First-principles data

zincblende InP [F-43m, No. 216], using the r2SCAN-rVV10 relaxed structure
functional: DD-RSH-CAM with spin-orbit coupling
calculated smallest valence-to-conduction band separation at the same k-point: 1.42 eV
experimental value: band gap 1.35 eV (300 K)

Sr2CaWO6 [P21/c], on the r2SCAN structure
functional: G0W0@r2SCAN
calculated smallest valence-to-conduction band separation at the same k-point: 5.27 eV
experimental value: optical gap 3.6 eV (at room temperature, from the onset of optical absorption)

FeOCl [Pmmn], on the r2SCAN+U+rVV10 structure
functional: CAM-B3LYP
calculated smallest valence-to-conduction band separation at the same k-point: 5.90 eV

Ti3O5(OH)2 [C2/m, No. 12]
functional: HSE06
calculated smallest valence-to-conduction band separation at the same k-point: 4.96 eV
experimental value: Ti3O5(OH)2 (layered trititanate, C2/m): band gap 3.65 eV (nanostructure, UV-vis diffuse reflectance)

BaPd(IO3)4 [P1], on the r2SCAN structure
functional: an optimally tuned hybrid with spin-orbit coupling
calculated smallest valence-to-conduction band separation at the same k-point: 4.73 eV
experimental value: band gap 1.97 eV (UV-vis diffuse reflectance)

Gd2O3 (gadolinium oxide) [Ia-3, No. 206]
functional: B3LYP
calculated smallest valence-to-conduction band separation at the same k-point: 5.48 eV
experimental value: Gd2O3 (C2/m): optical gap 5.1 eV (roughly, at an unstated temperature, by electron energy-loss spectroscopy, on a thinned polycrystal)

AgPd(IO3)3 [P-1, No. 2]
functional: vdW-DF2
calculated smallest valence-to-conduction band separation at the same k-point: 1.36 eV

Li2CdGeS4 [Pmn2_1, No. 31]
functional: PBE0
calculated smallest valence-to-conduction band separation at the same k-point: 4.16 eV
experimental value: optical gap 3.15 eV (powder, direct, diffuse reflectance)

Sr2Nb2O7 (strontium niobium oxide) [Cmc2_1, No. 36]
functional: RPBE
calculated smallest valence-to-conduction band separation at the same k-point: 3.25 eV
experimental value: band gap 3.9 eV (layered perovskite)

alpha-BaZn2As2 [Pnma]
functional: HSE06
calculated smallest valence-to-conduction band separation at the same k-point: 0.82 eV

TaCl4 (tantalum chloride) [C2/m, No. 12]
functional: HSE06, corrected for spin-orbit coupling
calculated smallest valence-to-conduction band separation at the same k-point: 2.26 eV

LiV3O8 [P21/m]
functional: r2SCAN0
calculated smallest valence-to-conduction band separation at the same k-point: 4.46 eV

Ba3GeS5 [Pnma, No. 62]
functional: r²SCAN
calculated smallest valence-to-conduction band separation at the same k-point: 2.61 eV
experimental value: band gap 3.0 eV (orthorhombic, single crystal)

NaCaB5O6(OH)6·5H2O [P-1, No. 2]
functional: r2SCAN0
calculated smallest valence-to-conduction band separation at the same k-point: 8.18 eV

HgCr2Se4 [Fd-3m]
functional: HSEsol
calculated smallest valence-to-conduction band separation at the same k-point: 0.51 eV
experimental value: band gap 0.3 eV (20 K, ARPES)

wolframite InTaO4
functional: HSE06
calculated smallest valence-to-conduction band separation at the same k-point: 5.53 eV

Sn2Ta2O7 [Fd-3m]
functional: BEEF-vdW
calculated smallest valence-to-conduction band separation at the same k-point: 1.70 eV

Sr2Bi2O5 (strontium bismuth oxide) [Pnma, No. 62]
functional: PBEsol
calculated smallest valence-to-conduction band separation at the same k-point: 2.27 eV

grossite CaAl4O7
functional: revPBE+D3
calculated smallest valence-to-conduction band separation at the same k-point: 4.22 eV

TbVO4 (terbium vanadium oxide) [I4_1/amd, No. 141]
functional: PBE0
remark: 4f levels left out
calculated smallest valence-to-conduction band separation at the same k-point: 5.36 eV

Ga2Sn2S5 (gallium tin sulfide) [Pna2_1, No. 33]
functional: HSEsol
calculated smallest valence-to-conduction band separation at the same k-point: 2.19 eV

rhombohedral CsGeCl3
functional: PBE0
calculated smallest valence-to-conduction band separation at the same k-point: 3.82 eV

rock-salt MnO [Fm-3m]
functional: PBE+U
calculated smallest valence-to-conduction band separation at the same k-point: 2.19 eV

YAG (Y3Al5O12), structure from r2SCAN relaxation
functional: CAM-B3LYP
calculated smallest valence-to-conduction band separation at the same k-point: 9.59 eV
experimental value: optical gap 6.4 eV (garnet, single crystal)

B6O [R-3m, No. 166]
functional: B3LYP
calculated smallest valence-to-conduction band separation at the same k-point: 3.50 eV

blythite (Mn5Si3O12)
functional: HSE06
calculated smallest valence-to-conduction band separation at the same k-point: 2.83 eV

cubic CrN
functional: HSE06+D3
calculated smallest valence-to-conduction band separation at the same k-point: 1.88 eV

Dy2S3 (dysprosium sulfide) [Pnma, No. 62], structure from r2SCAN relaxation
functional: r2SCAN0
remark: 4f levels left out
calculated smallest valence-to-conduction band separation at the same k-point: 2.41 eV
experimental value: band gap 1.77 eV (orthorhombic)

Cs4Ge(P2Se6)2 [Pca2_1, No. 29], using the r2SCAN-rVV10 relaxed structure
functional: LAK
calculated smallest valence-to-conduction band separation at the same k-point: 1.74 eV

tetragonal LaOCl
functional: PBE0
calculated smallest valence-to-conduction band separation at the same k-point: 6.50 eV

SnNb2O6 (tin niobium oxide) [C2/c, No. 15], structure from r2SCAN relaxation
functional: CAM-B3LYP
calculated smallest valence-to-conduction band separation at the same k-point: 5.51 eV

corundum-type Mg4Ta2O9 [P-3c1], on the r2SCAN structure
functional: B3LYP
calculated smallest valence-to-conduction band separation at the same k-point: 6.28 eV